DFT results

DFT (PBEsol) gives the Ca2CuF8 (100) surface (C2/m) (13.3 Å film) a net magnetic moment of 0.09 μB/atom.
DFT-LDA predicts that a slab model of the (0001) surface of Ru4Co (about 11 Å thick ({111} on the underlying cubic axes)) (remark: doubtful) has a net magnetic moment of 0.16 μB/atom.
r2SCAN meta-GGA gives GdNi4In (F-43m) a net magnetic moment of 1.14 μB/atom. Experimentally, GdNi4In (F-43m) has a saturation moment per atom of 1.15 μB (powder, 2 K, SQUID magnetometry).
r2SCAN meta-GGA gives SrMoF6 (Fm-3m) a net magnetic moment of 0.25 μB/atom.
MVS gives MgPrPtIn3 (Pmma) a net magnetic moment of 0.40 μB/atom.
r2SCAN meta-GGA predicts that Ti4Mn3Ir (Pmmm) (remark: doubtful) has a net magnetic moment of 0.19 μB/atom.
SOGGA predicts that Ti3CoPd2 (P4/mmm) has a net magnetic moment of 0.08 μB/atom.
vdW-DF2 predicts that CoCu2Al (R3m) has a net magnetic moment of 0.21 μB/atom.
r2SCAN+SOC predicts that Ruddlesden–Popper NaPrTiO4 has a net magnetic moment of 0.28 μB/atom.
r2SCAN meta-GGA predicts that CrMnSb2O8 (Cmmm) (remark: not the ground state) has a net magnetic moment of 0.58 μB/atom.
HSE06 hybrid DFT gives Mn2Ge (I4/mmm) (remark: doubtful: the cells may be in different spin or electronic states, so their differences needn't come from the stated change) a net magnetic moment of 2.23 μB/atom.
r2SCAN meta-GGA predicts that the CoTi2Se4 (110) surface (C2/m) (10.0 Å film) has a net magnetic moment of 0.43 μB/atom.
mBEEF predicts that a 2D sheet of CuRuBr6 (C2/m) (1 layer) has a net magnetic moment of 0.38 μB/atom.
DFT (PBEsol) predicts that the (110) surface of Mg4MnPd5 (P4/mmm) (8.5 Å film) (remark: not the ground state) has a net magnetic moment of 0.45 μB/atom.
DFT-LDA predicts that ScFe6Ge6 (P6/mmm) (remark: not the ground state) has a net magnetic moment of 0.91 μB/atom.
HSE06 hybrid DFT predicts that the Mn5Ge (100) surface (Cmmm) (5.6 Å film) has a net magnetic moment of 3.12 μB/atom.